Simulation summary

[SG4] (110)-oriented Ir3Pt surface (#123), thickness t = 5.8 Å: E_vac − E_F = 5.40 eV
[rVV10] CaSn2Br6 (C2/m): average spacing between adjacent layers = 6.154 angstrom
[DFT-PBEsol] Ba2SrCaSe2S2 (#10): polycrystalline P-wave velocity = 4.382 km/s, shear sound speed (polycrystalline) = 2.521 km/s, Debye temperature from elastic constants = 269.4 K
[DFT (LDA)] KLaS2 (potassium lanthanum sulfide) (#166), (11-20) face, thickness t = 6.4 Å: valence band maximum below the vacuum level = 4.26 eV
[DFT-PBEsol] Ca3AlO (#221), sodium substitutional on calcium (NaCa), 1 out of 24: DOS near E_F (about ±0.4 eV) = 0.565 states/eV per atom
[DFT-HSE06] (11-20)-oriented NaAcTe2 surface (#166), thickness t = 7.1 Å: average nearest-neighbor distance = 3.196 angstrom, extent of the slab's atomic coordinates along the surface normal = 4.797 angstrom, shortest interatomic distance = 3.149 angstrom
[DFT-PBEsol] (11-20)-oriented TiNb3C3 surface (#160), thickness t = 4.6 Å: E_vac − E_F = 3.70 eV
[LDA+U] (010)-oriented K2VCl3F surface (#71), thickness t = 4.9 Å (remark: not the ground state; doubtful: it includes the strain energy of another functional's geometry): surface energy γ = 0.38 J/m^2
[PBEsol+DMFT] Ni3GeTe2 (#194), atomically thin sheet, number of layers: 1: largest paramagnetic-state d-shell local moment at long times = 0.072 μB, highest instantaneous on-site magnetic moment of the d electrons = 0.993 μB, m*/m_band = 1.242
[HSEsol] (100)-oriented Rh2AgGa2 surface (#127), thickness t = 7.1 Å (remark: doubtful: it includes the strain energy of another functional's geometry): surface energy γ = 1.96 J/m^2
[DFT-PBEsol] (010)-oriented CsHgBrI2 surface (#11), thickness t = 10.1 Å: surface energy γ = 0.07 J/m^2
[DFT-PBEsol] (100)-oriented TiCo5 surface (#65), thickness t = 3.5 Å (remark: doubtful): DOS near E_F (about ±0.2 eV) = 1.222 states/eV per atom, electron spin polarization in an energy window around E_F = -55.94 %, maximum spin magnetic moment on a single atom = 1.543 μB
[DFT-r2SCAN] RhAl4Ge (#141): volume per atom = 17.5 Å^3/atom
[vdW-DF-cx] Pt8Te7Se (R3m) (remark: doubtful: it includes the strain energy of another functional's geometry): formation energy per atom = -0.15 eV atom⁻¹
[DFT (LDA)] UAs2 (uranium diarsenide) (#129), (100) face, thickness t = 7.8 Å: E_vac − E_F = 4.41 eV
[DFT-HSE06] Sr2SnO4 (strontium orthostannate) (#64), (110) face, thickness t = 10.4 Å: computed lowest direct bandgap = 3.916 eV [measured: bulk Sr2SnO4 (Cmce): optical gap 4.6 eV (roughly, at an unstated temperature, by optical absorption)]
[DFT-r2SCAN] Zr2Ta3Ir (P63/mmc), (10-10) surface, 14.3 Å film: DOS near E_F (about ±0.2 eV) = 0.946 states/eV per atom
[WC] Sr4Au3Bi (#139), neutral gold vacancy (VAu) (8-fold site), 32-atom simulation cell: DOS near E_F (about ±0.4 eV) = 0.530 states/eV per atom
[rVV10] MnSe (manganese selenide) (#129), indium substitutional on manganese (InMn), 1 out of 16: ΔE_sub = 1.40 eV
[DFT-r2SCAN] Ba3NiRu2Ir3As6 (#22): formation energy per atom = -0.78 eV atom⁻¹
[MACE-MPA-0 (machine-learned potential)] Nb5S2 (I4/mmm): G_VRH = 48.79 GPa, E_Hill = 125.7 GPa, elastic stiffness coefficient c11 = 240.1 GPa, elastic stiffness coefficient c12 = 81.62 GPa, elastic stiffness coefficient c13 = 46.74 GPa, elastic stiffness coefficient c33 = 121.3 GPa
[DFT-HSE06] KTaO3 (potassium tantalate) (#15), (010) face, thickness t = 10.6 Å: surface energy γ = 0.60 J/m^2
[PBE0] Bi2O2ClBr (#99), hafnium substitutional on bismuth (HfBi) (site 2 of 2), 1 out of 8 (remark: doubtful): net μ_spin per cell = 0.248 μB, maximum spin magnetic moment on a single atom = 0.020 μB
[N12] Ta3Nb5P8 (Amm2), W substituting for Nb (site 3 of 4), 1 in 10: ΔE_sub = 0.99 eV